{"compound": "rhombohedral InO₁₂Sc₆Y", "space_group": "R3̄", "method": "DFT (r2SCAN)", "remark": "without LO-TO splitting", "ω_max(Γ) [cm⁻¹]": 662}
{"compound": "orthorhombic MoW₃", "space_group": "Immm", "system": "+2% (010) biaxial strain", "method": "DFT (r2SCAN)", "remark": "without LO-TO splitting", "ω_max(Γ) [cm⁻¹]": 243}
{"compound": "tetragonal BiI₂LaO₂", "space_group": "P4mm", "method": "r2SCAN+D3(BJ)", "remark": "without LO-TO splitting", "ω_max(Γ) [cm⁻¹]": 454}
{"compound": "Pt2B", "space_group": "P63/mmc", "system": "+0.75% biaxial strain in the (0001) plane", "method": "DFT (PBEsol)", "remark": "without LO-TO splitting", "ω_max(Γ) [cm⁻¹]": 529}
{"compound": "monoclinic AlGaTe₃", "space_group": "Cc", "system": "+1% (100) biaxial strain", "method": "PET-OMat-S (machine-learned potential)", "remark": "without LO-TO splitting", "ω_max(Γ) [cm⁻¹]": 321}
{"compound": "tetragonal Al₂As₄SnZn", "space_group": "I4̄2m", "method": "PET-OMat-S (machine-learned potential)", "remark": "without LO-TO splitting", "ω_max(Γ) [cm⁻¹]": 348}
{"compound": "tetragonal SiVW", "space_group": "I4mm", "method": "DFT (PBEsol)", "remark": "doubtful: differences from other cells or methods may come from unequal k-meshes, smearings or other settings; without LO-TO splitting", "ω_max(Γ) [cm⁻¹]": 357}
{"compound": "hexagonal OZr", "system": "sheared by +3.6% between the [0001] and [11̄00] axes", "method": "DFT (r2SCAN)", "remark": "without LO-TO splitting", "ω_max(Γ) [cm⁻¹]": 535}
{"compound": "AgCuSb", "space_group": "F-43m", "system": "-4.5% biaxial strain in the (001) plane, other dimensions held", "method": "DFT (r2SCAN)", "remark": "without LO-TO splitting", "ω_max(Γ) [cm⁻¹]": 218}
{"compound": "double perovskite AlO₆Sr₂Ta", "space_group": "Fm3̄m", "system": "+2% (110) biaxial strain", "method": "DFT (PBEsol)", "remark": "without LO-TO splitting", "ω_max(Γ) [cm⁻¹]": 827}
{"compound": "rhombohedral Cd₃Hg₂S₄Se", "space_group": "R3m", "system": "+3% (0001) biaxial strain, out-of-plane dimension fixed", "method": "DFT (PBEsol)", "remark": "without LO-TO splitting", "ω_max(Γ) [cm⁻¹]": 268}
{"compound": "Si2GeSn", "space_group": "Pmm2", "method": "DFT (r2SCAN)", "remark": "without LO-TO splitting", "ω_max(Γ) [cm⁻¹]": 446}
{"compound": "Hf2NbC3", "space_group": "P-3m1", "system": "+1.6% uniaxial strain along [0001], other dimensions held", "method": "DFT (r2SCAN)", "remark": "without LO-TO splitting", "ω_max(Γ) [cm⁻¹]": 635}
{"compound": "Cd3Zn2Se2Te3", "space_group": "R3m", "method": "DFT (r2SCAN)", "remark": "without LO-TO splitting", "ω_max(Γ) [cm⁻¹]": 217}
{"compound": "tetragonal LaRuSn₃", "space_group": "I4mm", "method": "PET-OMAD-S (machine-learned potential)", "remark": "without LO-TO splitting", "ω_max(Γ) [cm⁻¹]": 254}
{"compound": "ScGe2", "space_group": "Cmcm", "system": "+1% biaxial strain in the (001) plane", "method": "PET-OMat-S (machine-learned potential)", "remark": "without LO-TO splitting", "ω_max(Γ) [cm⁻¹]": 257}
{"compound": "monoclinic Ag₂CO₃", "system": "under 8 GPa pressure", "method": "DFT (r2SCAN)", "remark": "without LO-TO splitting", "ω_max(Γ) [cm⁻¹]": 1565}
{"compound": "rhombohedral CoH₆La", "space_group": "R3̄m", "system": "-1.5% (0001) biaxial strain", "method": "DFT (PBEsol)", "remark": "without LO-TO splitting", "ω_max(Γ) [cm⁻¹]": 1936}
{"compound": "Ag3PO4", "space_group": "P-3m1", "system": "+0.5% uniaxial strain along [11-20]", "method": "hybrid DFT (HSE06)", "remark": "without LO-TO splitting", "ω_max(Γ) [cm⁻¹]": 1027}
{"compound": "tetragonal AsBi₂PRb₄Sr₄", "space_group": "I4mm", "method": "HSEsol", "remark": "without LO-TO splitting", "ω_max(Γ) [cm⁻¹]": 193}
{"compound": "monoclinic CdHg₂S₅SeZn₃", "space_group": "Cm", "system": "+2.4% (001) biaxial strain", "method": "DFT (r2SCAN)", "remark": "without LO-TO splitting", "ω_max(Γ) [cm⁻¹]": 309}
{"compound": "ZnTe", "space_group": "P6422", "system": "-2.4% biaxial strain in the (11-20) plane", "method": "hybrid DFT (HSE06)", "remark": "without LO-TO splitting", "ω_max(Γ) [cm⁻¹]": 207, "experiment": "unstrained ZnTe (F-43m): highest zone-centre phonon = 176.8 cm⁻¹ (inelastic neutron scattering at room temperature)"}
{"compound": "monoclinic Ge₅SSe₄", "space_group": "C2/m", "method": "DFT (PBEsol)", "remark": "without LO-TO splitting", "ω_max(Γ) [cm⁻¹]": 191}
{"compound": "tetragonal CN₂Ta₂Zr", "space_group": "I4mm", "method": "PET-MAD-S 1.6 (machine-learned potential)", "remark": "without LO-TO splitting", "ω_max(Γ) [cm⁻¹]": 662}
{"compound": "monoclinic Cl₂OS", "space_group": "P2₁/m", "system": "under 1 GPa pressure", "method": "rVV10", "remark": "without LO-TO splitting", "ω_max(Γ) [cm⁻¹]": 1174}
{"compound": "rhombohedral O₁₂WY₆", "space_group": "R3̄", "system": "-3% (112̄0) biaxial strain", "method": "DFT (PBEsol)", "remark": "without LO-TO splitting", "ω_max(Γ) [cm⁻¹]": 822}
{"compound": "rock-salt GaTe", "space_group": "Fm3̄m", "system": "+2.25% (001) biaxial strain, out-of-plane dimension fixed", "method": "PET-MAD-S 1.6 (machine-learned potential)", "remark": "without LO-TO splitting", "ω_max(Γ) [cm⁻¹]": 86, "experiment": "unstrained GaTe (monoclinic, C2/m): highest zone-centre phonon = 283.8 cm⁻¹ (angle-resolved polarized Raman)"}
{"compound": "alpha-AuTi", "method": "hybrid DFT (HSE06)", "remark": "without LO-TO splitting", "ω_max(Γ) [cm⁻¹]": 304}
{"compound": "trigonal GeMoSi", "space_group": "P3₂12", "system": "+0.75% (0001) biaxial strain", "method": "DFT (r2SCAN)", "remark": "without LO-TO splitting", "ω_max(Γ) [cm⁻¹]": 357}
{"compound": "tetragonal LiNaO₄Se", "space_group": "I4̄", "method": "DFT (r2SCAN)", "remark": "without LO-TO splitting", "ω_max(Γ) [cm⁻¹]": 869}
{"compound": "paramontroseite O₂V", "space_group": "Pnma", "system": "sheared by +5.4% between the [001] and [100] axes", "method": "DFT (PBEsol)", "remark": "without LO-TO splitting", "ω_max(Γ) [cm⁻¹]": 653, "experiment": "unstrained O2V (low-temperature phase, P21/c): highest zone-centre phonon = 710 cm⁻¹ (infrared-active, E perpendicular to a_m, infrared spectroscopy)"}
{"compound": "LaBiO4", "space_group": "C2/c", "method": "DFT (PBEsol)", "remark": "without LO-TO splitting", "ω_max(Γ) [cm⁻¹]": 605}